DFT (r2SCAN) run on Pb3S2Se (P-3m1) (remark: without LO-TO splitting) finished: highest phonon wavenumber at q = 0 (without LO–TO splitting) = 231 cm-1
PBE0@PBE run on ordered MoS0.5Se1.5, ultrathin sheet, ε_biax = -0.75% in plane (remark: doubtful) finished: ionisation energy = 6.13 eV
DFT (PBEsol) run on MgLa2O4 (I4/mmm), +1.6% biaxial strain in the (001) plane (remark: doubtful) finished: mh* (harmonic average over directions) = 1.756 m0
revTPSS run on VMoN2 (P-3m1) finished: volume = 9.3 Å^3/atom
DFT (PBEsol) run on SrMg2Tl (P4/mmm) finished: a-axis length = 3.914 Å, unit-cell edge length c = 7.509 Å, theoretical density = 4.918 g/cm3, mean NN distance = 3.224 Å
DFT (PBEsol) run on CsKBr2 (P-3m1), -0.75% biaxial strain in the (0001) plane finished: a-axis length = 4.689 Å, unit-cell edge length c = 8.443 Å, theoretical density = 3.427 g/cm3, mean NN distance = 3.376 Å, minimum distance from K to its nearest neighbors = 3.315 Å, largest K–ligand distance in the first coordination shell = 3.315 Å
PBE+SOC run on platinum diselenide (PtSe2), ultrathin sheet finished: theoretical band gap = 1.18 eV
Stillinger-Weber (force field) run on Cd2Hg2SeTe3 (Cm) (remark: without LO-TO splitting) finished: highest phonon wavenumber at q = 0 (without LO–TO splitting) = 228 cm-1
DFT (r2SCAN) run on ordered LiTa0.5Nb0.5O3 (P4/mmm) finished: lowest optical phonon frequency at Γ (imaginary shown as negative) = -238.1 cm-1
DFT (PBEsol) run on ordered Si0.5Ge0.5 (Pmma) (remark: without LO-TO splitting) finished: highest phonon wavenumber at q = 0 (without LO–TO splitting) = 479 cm-1; vs expt.: Si0.5Ge0.5 (diamond-type random alloy, Fd-3m): highest zone-centre phonon = 490 cm⁻¹ (film, 300 K, Raman scattering)
PBE+D3(BJ) run on ordered Hf0.2Ti0.8Se2 (P-3m1), (0001) biaxial strain, ε = -1.2% finished: strain perpendicular to the (0001) plane = 0.550 %
DFT (LDA) run on ordered Ge0.125Si0.875 (R3m), -4.5% (0001) biaxial strain, out-of-plane dimension fixed (remark: doubtful) finished: strain energy = 66.17 meV per atom
HSE06@PBE run on wurtzite beryllium telluride finished: theoretical band gap = 2.83 eV; vs expt.: BeTe (F-43m): band gap = 2.8 eV
DFT (PBE) run on SnPbSi6 (R3m), (0001) biaxial strain, ε = -0.5% finished: volume = 24.1 Å^3/atom
PBE+D3(BJ) run on wurtzite indium phosphide, (0001) biaxial strain, ε = +1% finished: lowest optical phonon frequency at Γ (imaginary shown as negative) = 49.41 cm-1
DFT (PBE) run on BaTaSbO6 (F-43m) finished: average electron effective mass = 0.36 m0
DFT (PBEsol) run on ordered Sn0.25Ge0.25Si0.5O2 (C2/m) finished: volume = 9.3 Å^3/atom
DFT (r2SCAN) run on GaTe, sheet, -1% biaxial strain in its plane finished: average electron effective mass = 0.28 m0
DFT (LDA) run on CuBi2S4, ultrathin sheet, at the lattice parameters of MnBi2S4 finished: mean density of states in a window of roughly ±0.2 eV centred on EF = 0.526 states/eV per atom
rev-vdW-DF2 run on ordered Ge0.5Sn0.5O (P4/nmm), at 8 GPa finished: change in cell volume = -13.67 %
DFT (PBEsol) run on FeB (Pnma), +0.5% uniaxial strain along [001] finished: largest Fe–ligand distance in the first coordination shell = 2.132 Å, average lateral strain = -0.155 %
HSE06@PBE run on InGa2BN4 (Cm), at 5 GPa finished: theoretical min. direct gap = 2.366 eV
DFT (PBE) run on GaAlNSb (P3m1) (remark: doubtful) finished: mean density of states in a window of roughly ±0.4 eV centred on EF = 0.280 states/eV per atom
DFT (PBE) run on MnCdCl4, ultrathin sheet finished: largest local spin magnetic moment μ_spin = 4.324 μ_B
PET-OMat-S (machine-learned potential) run on FeCoB2 (P21/m) finished: shear modulus (VRH average) = 144.2 GPa, Young's modulus (Voigt–Reuss–Hill average) = 369.2 GPa
DFT (PBEsol) run on hcp yttrium (remark: doubtful) finished: unit-cell edge length c = 5.592 Å; vs expt.: a = 3.64, c = 5.744 Å (hcp)
PET-OMat-S (machine-learned potential) run on NbW5IrPt (Pmm2) finished: incompressibility = 274 GPa
DFT (PBEsol) run on ordered Rb0.5Li0.5Au (P4/mmm) (remark: doubtful) finished: average Fermi velocity = 6.189 10⁵ m/s
MACE-MPA-0 (machine-learned potential) run on MgNi3O4 (R-3m), at 1.5 GPa finished: volume = 9.6 Å^3/atom
SevenNet-l3i5 (machine-learned potential) run on TiReSi (P-62m), +3% uniaxial strain along [0001], other dimensions held finished: lowest optical phonon frequency at Γ (imaginary shown as negative) = 75.50 cm-1
DFT (PBE) run on WMo3S4Te4 (Pm), +3% biaxial strain in the (001) plane finished: average electron effective mass = 0.72 m0
DFT (PBE) run on LiFe6Ga4 (R-3m), (0001) biaxial strain, ε = -4.5% finished: net magnetization = 1.04 μB per atom